Computed values

rhombohedral Mg2GeHgO4 in R3m
functional: HSEsol
theoretical band-gap energy: 0.00 eV

In2GaP3 in I-4m2, -2% biaxial strain in the (110) plane
functional: HSE06@PBE
theoretical band-gap energy: 1.63 eV

NaOH in R3m, +2.25% shear strain between [0001] and [11-20]
functional: DFT (PBEsol)
theoretical band-gap energy: 3.37 eV

O3-NaCoO2
functional: r2SCAN meta-GGA
theoretical band-gap energy: 1.78 eV

Mg3Zn5O8 in Pm
functional: HSE06@PBE
theoretical band-gap energy: 3.34 eV

trigonal ordered In0.25Ga0.75Se0.75S0.25 in P3m1, biaxial ε∥ = +1.2%, (0001) plane
functional: HSE06@PBE
theoretical band-gap energy: 1.23 eV

Pb2SnTiO6 in P4/mmm, at 12 GPa
functional: HSE06 hybrid DFT
theoretical band-gap energy: 3.77 eV

monoclinic ordered Sn0.5Ge0.5Se0.25Te0.75 in Cm, uniaxially strained by +1.5% along [001], zero transverse strain
functional: r2SCAN meta-GGA
theoretical band-gap energy: 0.33 eV

monoclinic HfO2, biaxial ε∥ = -0.5%, (100) plane
functional: DFT (PBEsol)
theoretical band-gap energy: 3.92 eV
measured: unstrained HfO2 (monoclinic, P21/c): band gap = 5.7 eV

beta-quartz GeO2 in P6_222
functional: HSE06@PBE
theoretical band-gap energy: 5.13 eV
measured: GeO2 (rutile, P42/mnm): band gap = 4.68 eV (10 K, optical absorption)

Zn2HfSnO6 in R3, +1% uniaxial strain along [11-20], other dimensions held
functional: WC
theoretical band-gap energy: 2.51 eV

rhombohedral ordered ZnS0.6Se0.4 in R3m, -1% strain applied along the [1-100] axis
functional: DFT (PBE)
theoretical band-gap energy: 1.30 eV

monoclinic ordered WS0.25Se1.75 in Pm, biaxial ε∥ = -1%, (001) plane
functional: DFT-LDA
remark: doubtful: the k-points may have missed a band edge, or a crossing of bands
theoretical band-gap energy: 0.86 eV

rhombohedral ordered BaS0.5Te0.5 in R-3m
functional: GW (G0W0@PBE)
theoretical band-gap energy: 2.73 eV

tetragonal KAlTe2 in I4/mcm, biaxial ε∥ = -2%, (001) plane
functional: DFT (PBEsol)
theoretical band-gap energy: 1.57 eV

WSiC2 in R3m
functional: PW91
theoretical band-gap energy: 0.00 eV

monoclinic ZrPtCo2Si4 in Pm, pressure: 8 GPa
functional: DFT (PBE)
theoretical band-gap energy: 0.00 eV

rocksalt LaS in Fm-3m, pressure: 4.5 GPa
functional: DFT (PBEsol)
theoretical band-gap energy: 0.00 eV
measured: LaS (Fm-3m) at ambient pressure: band gap = 0 eV (a metal, no gap)

GeGa2S4 in R-3m, at 4 GPa
functional: rev-vdW-DF2
theoretical band-gap energy: 0.00 eV

Co in Fm-3m, +2.4% biaxial strain in the (001) plane, other dimensions held
functional: DFT (PBEsol)
theoretical band-gap energy: 0.00 eV
measured: unstrained Co (A1, Fm-3m): band gap = 0 eV (metallic, no gap)

cubic PbSiO3 in Pm-3m, biaxial ε∥ = +1.6%, (111) plane
functional: GLLB-SC
theoretical band-gap energy: 2.89 eV

tetragonal ordered Ba0.5Sr0.5F2 in P4/nmm, biaxial ε∥ = +0.5%, (001) plane
functional: HSE06@PBE
theoretical band-gap energy: 8.83 eV

monoclinic PtCu3 in P2/m
functional: DFT (PBE)
theoretical band-gap energy: 0.00 eV
measured: PtCu3 (disordered fcc (A1), Fm-3m): band gap = 0 eV (metallic, no gap)

La3GdO6 in P3m1
functional: PBE0
theoretical band-gap energy: 6.23 eV